Simulation summary

When Pd<sub>3</sub>CuGa<sub>2</sub> [P4/mmm, #123] is calculated with OFR2, the density of states N(E) averaged over approximately E<sub>F</sub> ± 0.4 eV is 0.367 states/eV per atom. When Pt substituting for V in Mg2VO4 [Fd-3m] (1 in 4) is calculated with DFT (PBEsol), the density of states N(E) averaged over approximately E<sub>F</sub> ± 0.4 eV is 0.365 states/eV per atom, the spin polarisation near the Fermi level is 37.61 %, the total magnetization of the cell is 3.715 μB and the maximum local spin moment is 1.143 μB. When TiPtSe<sub>3</sub>Te [P3m1, #156] is calculated with rVV10, the density of states N(E) averaged over approximately E<sub>F</sub> ± 0.4 eV is 0.538 states/eV per atom. In the lab, WV2O6 (P42/mnm) shows an ordered moment of 0.9 μB (for V, neutron powder diffraction). We ran SOGGA on WV<sub>2</sub>O<sub>6</sub> [P4<sub>2</sub>/mnm, #136] and found that its density of states N(E) averaged over approximately E<sub>F</sub> ± 0.4 eV is 0.515 states/eV per atom, its spin polarisation near the Fermi level is 76.19 % and its maximum local spin moment is 1.691 μB. We ran hybrid DFT (HSE06) on a Re atom occupying an Al lattice site (Re<sub>Al</sub>) in MAX-phase chromium aluminum carbide (substituted fraction x = 1/8) and found that its density of states N(E) averaged over approximately E<sub>F</sub> ± 0.4 eV is 0.289 states/eV per atom, its spin polarisation near the Fermi level is -0.13 %, its total magnetization of the cell is 25.53 μB and its maximum local spin moment is 2.405 μB. When a neutral Se vacancy in CuMnSeTe [Cm] (32-atom cell) is calculated with DFT (PBEsol), the density of states N(E) averaged over approximately E<sub>F</sub> ± 0.4 eV is 0.546 states/eV per atom, the spin polarisation near the Fermi level is 0.84 %, the total magnetization of the cell is 0.551 μB and the maximum local spin moment is 4.136 μB. We ran optB88-vdW on an Al atom occupying a Ga lattice site (Al<sub>Ga</sub>) (next to 3 P) in Ga<sub>3</sub>B<sub>2</sub>P<sub>3</sub>Sb<sub>2</sub> [R3m, #160] (x_Al = 16.7%) and found that its density of states N(E) averaged over approximately E<sub>F</sub> ± 0.4 eV is 0.125 states/eV per atom. When a Ta atom occupying a Nb lattice site (Ta<sub>Nb</sub>) (next to 12 Co and 4 Nb) in TiNb<sub>3</sub>Co<sub>8</sub> [P3m1, #156] (substituted fraction x = 1/9) is calculated with DFT (PBEsol), the density of states N(E) averaged over approximately E<sub>F</sub> ± 0.4 eV is 1.434 states/eV per atom, the spin polarisation near the Fermi level is -7.09 %, the total magnetization of the cell is 9.785 μB and the maximum local spin moment is 0.639 μB. When W<sub>4</sub>Mn<sub>3</sub>Cr<sub>5</sub>Ge<sub>2</sub>Si<sub>2</sub> [Fmm2, #42] is calculated with mBEEF, the density of states N(E) averaged over approximately E<sub>F</sub> ± 0.4 eV is 0.654 states/eV per atom, the spin polarisation near the Fermi level is -6.72 % and the maximum local spin moment is 2.719 μB. When In substituting for Sn in ScAgSn [P63mc] (1 in 12) is calculated with HISS, the density of states N(E) averaged over approximately E<sub>F</sub> ± 0.4 eV is 0.141 states/eV per atom. We ran DFT (LDA) on a Ta atom occupying a Nb lattice site (Ta<sub>Nb</sub>) in 3R-niobium diselenide [R3m, #160] (x_Ta = 8.33%) (remark: doubtful: the cells may differ in a second way, such as a distortion that only some of them made, so their differences needn't come from the stated change) and found that its density of states N(E) averaged over approximately E<sub>F</sub> ± 0.4 eV is 0.678 states/eV per atom. When Sr<sub>2</sub>Cu<sub>7</sub>AgAs<sub>4</sub> [Pm, #6] (middle dopant pair) is calculated with r2SCAN+D3(BJ), the density of states N(E) averaged over approximately E<sub>F</sub> ± 0.4 eV is 0.214 states/eV per atom and the defect pairing energy (negative when pairing is favourable) is -0.063 eV. We ran DFT (PBEsol) on a neutral vacant Rh site (Va<sub>Rh</sub>) in RuRhGa<sub>2</sub> [P4/mmm, #123] (32 atoms/cell) and found that its density of states N(E) averaged over approximately E<sub>F</sub> ± 0.4 eV is 0.461 states/eV per atom. We ran hybrid DFT (HSE06) on a neutral Pt-on-Ag antisite defect (Pt<sub>Ag</sub>) (next to 8 Ag and 4 Pt) in Pt<sub>7</sub>Ag<sub>5</sub> [P2/m, #10] (24 atoms/cell) and found that its density of states N(E) averaged over approximately E<sub>F</sub> ± 0.4 eV is 0.609 states/eV per atom. When Ni<sub>4</sub>Bi<sub>2</sub>Sb<sub>2</sub>As<sub>3</sub>P [P1, #1] is calculated with MS-PBEl, the density of states N(E) averaged over approximately E<sub>F</sub> ± 0.4 eV is 0.392 states/eV per atom. When a La atom occupying a Ra lattice site (La<sub>Ra</sub>) in RaAs<sub>3</sub> [C2/m, #12] (substituted fraction x = 1/8) is calculated with hybrid DFT (HSE06), the density of states N(E) averaged over approximately E<sub>F</sub> ± 0.4 eV is 0.163 states/eV per atom. We ran SG4 on a neutral B-on-Pt antisite in CaLaPt2Ni6B2 [P6/mmm] (36-atom cell) and found that its density of states N(E) averaged over approximately E<sub>F</sub> ± 0.4 eV is 0.452 states/eV per atom. When a Sn atom occupying a Mg lattice site (Sn<sub>Mg</sub>) in Ba<sub>3</sub>MgO [Pm-3m, #221] (substituted fraction x = 1/8) is calculated with AM05, the density of states N(E) averaged over approximately E<sub>F</sub> ± 0.4 eV is 0.883 states/eV per atom. We ran DFT (r2SCAN) on a neutral Ag-on-Sn antisite (next to 12 Cu) in AgCu8Sn3 [C2] (48-atom cell) and found that its density of states N(E) averaged over approximately E<sub>F</sub> ± 0.4 eV is 0.261 states/eV per atom. When neutral interstitial O (O<sub>i</sub>) in Hf<sub>4</sub>Zr<sub>3</sub>N<sub>7</sub> [C2/m, #12] (42 atoms/cell) is calculated with hybrid DFT (HSE06), the density of states N(E) averaged over approximately E<sub>F</sub> ± 0.4 eV is 0.250 states/eV per atom. When a Ge atom occupying a Ga lattice site (Ge<sub>Ga</sub>) in Zn<sub>2</sub>Ga [I4/mmm, #139] (substituted fraction x = 1/9) is calculated with optPBE-vdW (remark: doubtful: the cells may differ in a second way, such as a distortion that only some of them made, so their differences needn't come from the stated change), the density of states N(E) averaged over approximately E<sub>F</sub> ± 0.4 eV is 0.275 states/eV per atom. We ran hybrid DFT (HSE06) on a Te atom occupying a Bi lattice site (Te<sub>Bi</sub>) in Cu<sub>2</sub>BiO<sub>4</sub> [C2/c, #15] (substituted fraction x = 1/4) and found that its density of states N(E) averaged over approximately E<sub>F</sub> ± 0.4 eV is 0.096 states/eV per atom, its spin polarisation near the Fermi level is 71.54 %, its total magnetization of the cell is 5 μB and its maximum local spin moment is 0.713 μB. When a Ga atom occupying an Au lattice site (Ga<sub>Au</sub>) (4-fold site) in Ba<sub>2</sub>PdAu<sub>3</sub>Zn<sub>4</sub> [P-4m2, #115] (substituted fraction x = 1/12) is calculated with r2SCAN+SOC, the density of states N(E) averaged over approximately E<sub>F</sub> ± 0.4 eV is 0.443 states/eV per atom. We ran DFT (r2SCAN) on La<sub>2</sub>Ni<sub>3</sub>IrSn<sub>4</sub> [P-4m2, #115] and found that its density of states N(E) averaged over approximately E<sub>F</sub> ± 0.4 eV is 0.617 states/eV per atom. We ran DFT (PBEsol) on Sr<sub>2</sub>LaCu<sub>9</sub> [C2/m, #12] and found that its density of states N(E) averaged over approximately E<sub>F</sub> ± 0.4 eV is 0.529 states/eV per atom. We ran r2SCAN+rVV10 on a Pb atom occupying a Co lattice site (Pb<sub>Co</sub>) in Ta<sub>2</sub>Co [I4/mcm, #140] (substituted fraction x = 1/8) and found that its density of states N(E) averaged over approximately E<sub>F</sub> ± 0.4 eV is 0.856 states/eV per atom. When a Mn atom occupying a Cu lattice site (Mn<sub>Cu</sub>) in ZrCuSi [Pnma, #62] (substituted fraction x = 1/8) is calculated with r2SCAN+SOC, the density of states N(E) averaged over approximately E<sub>F</sub> ± 0.4 eV is 0.456 states/eV per atom. When a Se atom occupying an O lattice site (Se<sub>O</sub>) in Sc<sub>6</sub>Al<sub>2</sub>O [Fm-3m, #225] (substituted fraction x = 1/4) is calculated with hybrid DFT (HSE06), the density of states N(E) averaged over approximately E<sub>F</sub> ± 0.4 eV is 0.807 states/eV per atom. We ran optB88-vdW on a neutral vacant Na site (Va<sub>Na</sub>) in anti-ReO3-type sodium nitride (32 atoms/cell) and found that its density of states N(E) averaged over approximately E<sub>F</sub> ± 0.4 eV is 0.771 states/eV per atom. We ran r2SCAN+SOC on a Ga atom occupying an Al lattice site (Ga<sub>Al</sub>) (3-fold site) in LaRhAl<sub>5</sub> [P4/mmm, #123] (substituted fraction x = 1/20) and found that its density of states N(E) averaged over approximately E<sub>F</sub> ± 0.4 eV is 0.272 states/eV per atom. We ran hybrid DFT (HSE06) on BaCuBiAs [P4/nmm, #129] and found that its density of states N(E) averaged over approximately E<sub>F</sub> ± 0.4 eV is 0.431 states/eV per atom. When YAsTe [P4/nmm, #129] is calculated with DFT (PBEsol), the density of states N(E) averaged over approximately E<sub>F</sub> ± 0.4 eV is 0.325 states/eV per atom.